Simulation summary

formula & symmetry & system & functional & remark & result & observed \\
\hline
hexagonal WMoS$_4$ & P$\bar{6}$m2 & Sb$_{\mathrm{Mo}}$, substitution level 1/4 & rev-vdW-DF2 & - & calculated widest band gap in the vicinity of the Fermi level 0.305 eV; calculated energy of the lowest unoccupied state relative to the highest occupied state 0.000 eV & undoped WMoS4 (alloy, P63/mmc): band gap 1.4 eV (photoluminescence at ambient conditions) \\
orthorhombic Na$_3$Sb (sodium antimonide) & Cmcm & Sb$_{\mathrm{i}}$[0], biaxially strained by -1.2% in the (11$\bar{2}$0) plane, cell of 32 atoms & PBEsol & doubtful & net spin magnetization integrated over the cell 0.249 Bohr magnetons; maximum local spin moment 0.047 Bohr magnetons & - \\